Q: What does PET-MAD-S 1.6 (machine-learned potential) give for GaAl2PAs2 (I-4m2, No. 119) (-2% [001] uniaxial strain)?
A: The strain energy is 2.040 meV per atom and the applied uniaxial stress (σ > 0 for tension) is -1.449 GPa.

Task: estimate the PET-OMAD-S (machine-learned potential) result for Mg2Y3Sn (P-3m1).
Answer: lowest optical phonon frequency at Γ (imaginary shown as negative) 77.10 1/cm

Q: What does HISS give for SiC (P-4m2)?
A: The calculated bandgap is 0.0 eV.
Experimentally, SiC (α, P63mc) has a band gap of 2.9 eV (indirect, approximate).

Task: estimate the SevenNet-0 (machine-learned potential) result for Mg3BeN2O (P4/mmm).
Answer: formation energy from the elements -1.4 eV per atom

Q: What does HSE06 hybrid DFT give for RbO3Cl (R3m) (remark: doubtful: it relaxed to a cell whose proportions differ from the given one's by over 8%)?
A: The average volume per atom is 19 Å³/atom.
Experimentally, RbO3Cl (R3m) has a volume of 17.51 Å³/atom (diffraction).

Task: estimate the r2SCAN meta-GGA result for Ta2Ir (I4/mmm, No. 139) (remark: without LO-TO splitting).
Answer: highest optical phonon frequency at Γ 193 1/cm

Q: What does MS0 give for Mn4HgSeTe4 (I-4, No. 82) (remark: not the ground state; doubtful: it includes the strain energy of another functional's geometry)?
A: The formation energy from the elements is -0.4 eV per atom.

Task: estimate the HSE06+BSE result for w-BN (P63mc) (+2.4% uniaxial strain along [1-100]).
Answer: real part of the complex refractive index at 589 nm with excitonic effects 2.200
Experimentally, unstrained BN (zincblende, F-43m) has a refractive index of 2.1.